Simulation summary

When unstrained SiS2 (bulk chain structure of edge-sharing tetrahedra, Ibam) is measured, the highest zone-centre phonon is 630 cm⁻¹ (Raman). Calculations on HP3-silicon(IV) sulfide (+0.8% biaxial strain in the (001) plane) with revPBE+D3(BJ) (remark: doubtful: it relaxed to a cell whose proportions differ from the given one's by over 8%; without LO-TO splitting) yield a highest zone-center phonon frequency of 554 cm⁻¹.
With PBE+D3(BJ), we obtain for Cd2ZnCl6 (P-3m1) (remark: without LO-TO splitting) a highest zone-center phonon frequency of 249 cm⁻¹.
Calculations on BaCsSb4 (Pm) with PET-OMat-S (machine-learned potential) (remark: without LO-TO splitting) yield a highest zone-center phonon frequency of 162 cm⁻¹.
With PET-MAD-S 1.6+D3(BJ) (machine-learned potential), we obtain for Si2N2O (Cmc21) (-2% uniaxial strain along [100]) (remark: without LO-TO splitting) a highest zone-center phonon frequency of 1089 cm⁻¹.
Calculations on PbSi5C4Ge2 (R3) with MACE-MPA-0 (machine-learned potential) (remark: without LO-TO splitting) yield a highest zone-center phonon frequency of 572 cm⁻¹.
Experiment gives unstrained SnO2 (rutile, P42/mnm) a highest zone-centre phonon of 779.5 cm⁻¹ (powder, 80 K, Raman spectroscopy). With MACE-MPA-0 (machine-learned potential), we obtain for tetragonal rutile tin(IV) oxide (+3% uniaxial strain along [001]) (remark: without LO-TO splitting) a highest zone-center phonon frequency of 704 cm⁻¹.
Calculations on AlB5As6 (Amm2) with PET-OMat-S+D3(BJ) (machine-learned potential) (remark: without LO-TO splitting) yield a highest zone-center phonon frequency of 902 cm⁻¹.
With rigid-ion Morse (force field), we obtain for Mg5Zn2O7 (C2/m) (remark: without LO-TO splitting) a highest zone-center phonon frequency of 682 cm⁻¹.